Simulation summary

| crystal | symmetry | system | functional | V/N [Å3/atom] | experiment |
|---|---|---|---|---|---|
| C6Cl2N4S2 | P21/c | at 4 GPa | rVV10 | 13.2 | C6Cl2N4S2 (P21/c) at ambient pressure: volume = 15.53 Å³/atom (293 K, diffraction) |
| Ba2Rh2Zn | R-3m | - | PET-MAD-S 1.6 (machine-learned potential) | 33.9 | - |
| C4Cl3CoO4Si | R3 | -0.75% strain applied along the [11-20] axis | CHGNet 0.3.0+D3(BJ) (machine-learned potential) | 18.8 | - |
| ZrMnCoSn | F-43m | - | LDA | 14.4 | - |
| TiNi3 | Pmmn | at a pressure of 10 GPa | PBEsol | 10.9 | TiNi3 (P63/mmc) at ambient pressure: volume = 11.67 Å³/atom (diffraction) |
| Pd5Bi | Cmme | - | HSE06 | 16.3 | - |
| Cu2Tl2SiGeSe8 | C2 | - | PBEsol | 25.3 | - |
| Pd2Pt6Zr | Imm2 | - | PET-MAD-S 1.6 (machine-learned potential) | 15.7 | - |